Simulation summary

Compound; Symmetry; System; Functional; Remark; Result; observed
PdPtBe2; Fm-3m; -; DFT-PBE; -; E_form -0.7 eV per atom; -
tetragonal LaOsGe; P4/nmm; -; DFT-r2SCAN; -; "crystal density 9.95 g/cm3; ΔE vs. competing phases 83 meV atom⁻¹; atomization energy per atom 5.86 eV per atom; density of states at the Fermi energy 0.80 per eV per atom"; -
SiC: 4H-SiC with 3 Cl and 1 Si added, in charge state +2, structure 9741c1; -; -; DFT-r2SCAN; -; energy relative to the initial configuration -4.69 eV; -
trigonal WSiO₅; P321; -; DFT-HSE06; -; calculated direct band gap 3.69 eV; -
tetragonal SrNi₂Ge₂(001) slab; I4/mmm; spin-paired calculation; DFT-PBE; -; surface energy σ 0.9 J m-2; -
orthorhombic HfNF; Fddd; -; DFT-r2SCAN; -; "shear modulus G 94 GPa; Young's modulus (Y) 244 GPa"; -
hexagonal CsMgBr₃; P6₃/mmc; -; r2SCAN+rVV10; -; "crystal density 4.14 g/cm3; ΔE vs. competing phases -39 meV atom⁻¹; atomization energy per atom 3.32 eV per atom"; -
tetragonal Ru₂AuAl₃; P4/mmm; partner: Fe(001); DFT-PBEsol; -; "DFT-PBEsol W_adh for the interface with Fe(001) 2.89 J m-2; PBEsol wetting ratio with Fe(001) 0.46"; -
tetragonal LiMgHf₂Al₂(110) slab; P4̄m2; -; DFT-PBE; -; work function Φ 3.6 eV; -
4H polytype of SiC containing 10^16.7 Al atoms/cm³ and 10^20 Sn atoms/cm³ as dopants after growth at 2175 °C in a 10^−1 bar hydrogen ambient with anion share 0.5; -; -; VASP (PBEsol); hydrogen from H2 or its compound with the anion, whichever gives it the lower chemical potential; "log₁₀ of the free-hole density nh in cm⁻³ 16.48; acceptor ionization energy 0.160 eV; supersaturation of the dopant 1.37 eV"; -
CsBa4Au5; Cmcm; -; DFT-PBE; -; E_form -0.7 eV per atom; -
CdSnCl6; R-3; (0001) surface; r2SCAN+rVV10; -; ionisation energy 8.1 eV; -
rhombohedral AlVO₄; R32; -; r2SCAN+rVV10, averaged at 300 K; -; average hole effective mass 5.83 m_0; -
C dopant in Al₁₂Ga₂₄N₃₆; -; -; HSE06 with charge correction, and PBE+U band edges corrected to HSE06; -; "level position in the gap, Et − E_VBM 1.215 eV; photoluminescence energy 2.31 eV"; -
tetragonal NaCa₄HO₄(100) slab; I4/m; -; r2SCAN+rVV10; -; surface energy σ 1.0 J m-2; -
tetragonal ThGa₂; I4₁/amd; -; DFT-PBE; -; E_form -0.6 eV per atom; formation enthalpy -165.3 kJ/mol (298.15 K, high-temperature gallium solution calorimetry)